Computed values

δ′-NbN in P63/mmc, started as NiAs type by PET-MAD-S 1.6 (machine-learned potential) → Hill shear modulus 217.2 GPa, Hill Young's modulus EH 516.2 GPa, c11 471.2 GPa, c12 124.7 GPa, c13 173.0 GPa, c33 643.8 GPa; vs experiment: NbN (hexagonal epsilon-NbN, P63/mmc): shear modulus 200.5 GPa (ceramic, 300 K, ultrasonic interferometry); NbN (ε, hexagonal, P63/mmc): Young's modulus 480 GPa
Cd2Zn3Se3Te2 in R3m, no. 160 by Stillinger-Weber (force field) → V/N 26.8 A^3/atom
MoSb2 in Pnnm, no. 58 by SCAN → theoretical band gap Eg 0.00 eV
w-BN by DFT-PBEsol → Hill shear modulus 388.9 GPa, Hill Young's modulus EH 873.1 GPa, c11 948.7 GPa, c12 139.5 GPa, c13 61.73 GPa; vs experiment: BN (cubic, F-43m): shear modulus 409 GPa (isotropic average); BN (h-BN, P63/mmc): Young's modulus 84 GPa (ceramic, 298 K)
YPaO4 in I41/amd, no. 141 by DFT-PBEsol → Debye temperature from elastic wave velocities 465.7 K
MoVS4, 2D sheet by DFT-PBE → workfunction 5.97 eV
SrY2CoO5 in Immm, no. 71, biaxially strained by +1.2% in the (001) plane by DFT-PBEsol (remark: doubtful: the k-mesh, or the interpolation on it, may be too coarse) → largest local magnetic moment (spin contribution) 1.719 Bohr magnetons
SnGe2SiO8 in C2/m, no. 12 by DFT (LDA) → harmonic mean of the directional hole effective masses 1.360 mₑ
LaYAl2O6 in P-3m1 by DFT-r2SCAN → a-axis lattice constant 3.586 angstrom, unit-cell edge length c 11.34 angstrom, D_calc 4.968 g/cm^3, mean distance to the closest neighbouring atom 1.943 angstrom
RuCo3Si4 in R3, no. 146, biaxially strained by -1.5% in the (0001) plane by DFT-PBE → net magnetization 0.12 Bohr magnetons per atom
MnFe2PtGe2 in P3m1, on the lattice of MnFe2NiGe2 by DFT-PBEsol → average DOS within approximately ±0.2 eV of the Fermi level 0.485 states/eV per atom, DOS spin polarization near EF 69.67 %, largest local magnetic moment (spin contribution) 2.846 Bohr magnetons
Mg2SnSiO6 in R3, no. 146 by DFT-PBE → formation energy -2.34 eV/atom
W2MnSi in Fm-3m, no. 225 by DFT-PBEsol (remark: not the ground state) → average DOS within approximately ±0.2 eV of the Fermi level 0.956 states/eV per atom, average Fermi velocity 3.771 10⁵ m/s, DOS spin polarization near EF 41.00 %, largest local magnetic moment (spin contribution) 1.788 Bohr magnetons
ordered Mg0.5Zn0.5O in P3m1, no. 156, +1.5% [0001] uniaxial strain by DFT-PBEsol → a-axis lattice constant 3.252 angstrom, unit-cell edge length c 5.207 angstrom, D_calc 4.237 g/cm^3, mean distance to the closest neighbouring atom 1.975 angstrom, minimum distance from Mg to its nearest neighbors 1.966 angstrom, d_max from Mg to its first coordination shell 1.994 angstrom
Li3Cu4NbO8 in C2/m, no. 12 by DFT-PBEsol → V/N 9.6 A^3/atom
GeSiN2O in Cc, no. 9 by GLLB-SC (remark: doubtful) → harmonic mean of the directional hole effective masses 5.170 mₑ
ordered AlAs0.5Sb0.5 in P3m1, no. 156 by PET-MAD-S 1.6+D3(BJ) (machine-learned potential) → V/N 25.8 A^3/atom
MgCd2ZnSe4 in Amm2, no. 38 by DFT-PBEsol (remark: doubtful) → low-frequency dielectric constant 10.0
ordered Mg0.75Zn0.25O in P4/mmm, no. 123 by GW (G₀W₀@PBE) → theoretical lowest direct bandgap 5.676 eV
Ag3Sb in Pmmn, no. 59, biaxially strained by +2% in the (010) plane by DFT-PBEsol → d_max from Sb to its first coordination shell 3.088 angstrom, strain component in the direction normal to (010) -2.033 %
Ag5In3Sb4 in Pmm2, no. 25, +5.4% [001]/[010] shear strain by DFT-PBEsol → mean distance to the closest neighbouring atom 2.925 angstrom, minimum distance from Sb to its nearest neighbors 2.887 angstrom, d_max from Sb to its first coordination shell 3.670 angstrom
Fe3Pd in Pm-3m, no. 221 by DFT-PBEsol (remark: not the ground state) → average DOS within approximately ±0.2 eV of the Fermi level 1.227 states/eV per atom, average Fermi velocity 3.069 10⁵ m/s, DOS spin polarization near EF -21.88 %, largest local magnetic moment (spin contribution) 2.442 Bohr magnetons
ZnSiN2 in R3m by HSE06@PBE → theoretical lowest direct bandgap 2.182 eV
SiGe in P63/mmc by DFT-r2SCAN → V/N 17.9 A^3/atom
TbNiB4 in I4/mmm, no. 139 by DFT-PBE → a-axis lattice constant 7.544 angstrom, unit-cell edge length c 8.526 angstrom; vs experiment: a = 7.549, c = 8.54 Å (298 K)
ordered MoSe1.25S0.75 in Cm, no. 8, +0.5% [010] uniaxial strain by DFT (LDA) → V/N 18.7 A^3/atom
Sr2ScTaO6 in P4/mmm, no. 123 by SevenNet-l3i5+D3(BJ) (machine-learned potential) (remark: without LO-TO splitting) → maximum zone-center phonon frequency (no LO-TO splitting) 791 cm-1
GaTe, sheet, on the lattice of GaSe by DFT-PBEsol → E_vac − E_VBM 4.36 eV
CdBeV4O8 in F-43m by DFT (LDA) → D_calc 5.715 g/cm^3, mean distance to the closest neighbouring atom 1.869 angstrom, a-axis lattice constant 8.076 angstrom, Be-site bond length averaged over the 4 nearest neighbours 1.664 angstrom
matlockite-type BaFBr in P4/nmm, +2.4% uniaxial strain along [110], other dimensions held by DFT-PBEsol → low-frequency dielectric constant 9.9
cubic SrTiO3, +2.4% [111] uniaxial strain by DFT-PBEsol → V/N 12.0 A^3/atom; vs experiment: unstrained SrTiO3 (Pm-3m): volume 11.91 Å³/atom (diffraction)
Li2CrSe2 in P-4m2 by DFT-r2SCAN → formation energy -1.03 eV/atom